Calculated properties

SbNS2Cl6 (Immm); r2SCAN+D3(BJ); V/N 25.3 Å^3/atom; vs measured: volume = 26.22 Å³/atom (diffraction)
V5Al4 (I4/mmm); r2SCAN; V/N 14.1 Å^3/atom
face-centered cubic Ti; HSE06; V/N 17.3 Å^3/atom; vs measured: Ti (P63/mmc): volume = 17.64 Å³/atom (diffraction)
C10H8I2N2Pt (C2/c); rVV10; V/N 12.8 Å^3/atom; vs measured: volume = 13.24 Å³/atom (295 K, diffraction)
V4Nb2MoWS16 (Amm2); r2SCAN+rVV10; V/N 18.3 Å^3/atom
tetragonal AgGaS2, uniaxial [100] strain of +3%; r2SCAN; V/N 21.6 Å^3/atom; vs measured: unstrained AgGaS2 (I-42d): volume = 21.30 Å³/atom (diffraction)
CdHg2Zn2S5 (R3m); r2SCAN; V/N 23.2 Å^3/atom
ordered Mo0.125W0.875 (P4/mmm); PBEsol; V/N 15.7 Å^3/atom
Be2HgZn2Se5 (R3m), -1.5% uniaxial strain along [11-20]; PET-OMat-S (machine-learned potential); V/N 22.2 Å^3/atom
PdGeSe4 (P2/m); r2SCAN+D3(BJ); V/N 22.4 Å^3/atom
Ti2Fe2Ir2SnAl (P-4m2), uniaxial [110] strain of -1%; r2SCAN; V/N 14.1 Å^3/atom
Pt3Ti2CuAl6 (Cmmm); r2SCAN; V/N 14.6 Å^3/atom